Pd3Ag3Sn2 (space group Pm, monoclinic) | DFT-PBE | N(E) within ~0.2 eV of EF 0.446 states/eV per atom
MgCuPBr (space group P4/mmm) | SCAN | N(E) within ~0.2 eV of EF 0.615 states/eV per atom | average band velocity magnitude at EF 4.183 10⁵ m/s
Ni | DFT-r2SCAN | N(E) within ~0.2 eV of EF 1.263 states/eV per atom | average band velocity magnitude at EF 3.478 10⁵ m/s | spin polarization ratio near the Fermi energy -77.39 % | largest atomic spin magnetic moment 0.734 μB [measured: ordered moment = 0.6 μB (for Ni, reduced to saturation at 0 K)]
SbNbSe4, ultrathin sheet | DFT-PBE | N(E) within ~0.2 eV of EF 0.204 states/eV per atom